With LDA, we obtain for the (0001) surface of GaP in R-3m (6.4 Å film) (remark: doubtful: it includes the strain energy of another functional's geometry) a surface energy of 1.24 J m⁻². Measurements on GaP (F-43m) find a surface energy of 2.6 J/m² (single crystal, (100) face, indentation bend fracture).
Calculations on HfO8SiTiZr in Imm2, #44 with MACE-MPA-0 (machine-learned potential) yield a formation energy from the elements of -3.19 eV atom⁻¹.
With AM05, we obtain for AsB2Sb in P-4m2, #115 a K0 of 119 GPa.
Calculations on the (111) surface of Cs2IrCl6 in Fm-3m (5.8 Å film) with PET-OMat-S (machine-learned potential) yield a surface energy of 0.05 J m⁻².
With EAM (force field), we obtain for the Co9Ta2W(0001) surface in R-3m, #166 (18.4 Å film) a surface energy of 2.11 J m⁻².
Calculations on neutral V_Co in CoNiSi4 in R-3m, #166 (24-atom cell) with PBEsol yield an avg. 1NN radial relaxation around the defect (+ outward, − inward) of -0.045 angstrom and a maximum atomic displacement in the host lattice of 0.122 angstrom.
With BLYP, we obtain for I_Se (site 3 of 3) in SSe3Ta2 in P3m1, #156 (1 in 12) (remark: doubtful: the cells may differ in a second way, such as a distortion that only some of them made, so their differences needn't come from the stated change) a density of states within about 0.4 eV of the Fermi energy of 0.523 states/eV per atom.
Calculations on SnMoS2Se2 in Pm with r2SCAN+rVV10 yield an atomic volume of 22.1 Å3/atom.
With PBE, we obtain for MgTe5Zn4 in R3m, #160 a softest optical mode frequency at q = 0 (negative if unstable) of 26.40 1/cm.
Calculations on Co_Ni in Ni2Sc in Fd-3m, #227 (1 in 16) with PBEsol yield an energy of substitution of 0.38 eV.
With vdW-DF-cx, we obtain for Hf2Zr2N3 in R3m (remark: doubtful: the average over energy may be far from the value at the Fermi level itself, and can even change the other way) a density of states within about 0.4 eV of the Fermi energy of 0.431 states/eV per atom.
With PBE+D3(BJ), we obtain for a 2D sheet of GaIn3Se3Te in Cm, #8 (2 layers) (remark: doubtful) an E_vac − E_CBM of 4.61 eV.
With PBEsol, we obtain for Au_Cu in CaCuP in P6_3/mmc, #194 (1 in 8) an energy of substitution of 0.00 eV.
With r2SCAN, we obtain for O substituting for N in layered hexagonal AlN in P63/mmc (1 in 24) an energy of substitution of 0.78 eV.
Calculations on Al2InN4Sc in R-3m, #166 with PBE yield a formation energy from the elements of -0.90 eV atom⁻¹.
Calculations on Sb_Pd in Cl4K2Pd in P4/mmm, #123 (1 in 4) with SCAN yield a calculated largest eigenvalue gap in the neighborhood of the Fermi level of 1.700 eV and a calculated electronic gap between occupied and empty levels of 0.858 eV. As measured, undoped Cl4K2Pd (P4/mmm) has an optical gap of 1.83 eV (single crystal, 8 K, optical absorption).